Benchmark for Li2AuSb (F-43m)

Lattice constant a. In the lab it is 6.441 Å (ordered Zintl phase). Calculations give 6.508 Å with PBEsol and 6.544 Å with r²SCAN.

Volume. Measurements give 16.71 Å³/atom (diffraction). Calculations give 17.59 Å³/atom with r²SCAN, 17.03 Å³/atom with HSEsol, 17.35 Å³/atom with r²SCAN+rVV10, 16.9 Å³/atom with LDA, 17.23 Å³/atom with PBEsol, 17.31 Å³/atom with r²SCAN+D4, 16.92 Å³/atom with PBE+D3(BJ), 18.16 Å³/atom with SevenNet-l3i5 (machine-learned potential), 18.03 Å³/atom with PBE, 17.51 Å³/atom with HSE06, 18.35 Å³/atom with LAK, 18.04 Å³/atom with PET-OMat-S (machine-learned potential), 17.97 Å³/atom with MACE-MPA-0 (machine-learned potential) and 17.53 Å³/atom with PET-MAD-S 1.6 (machine-learned potential).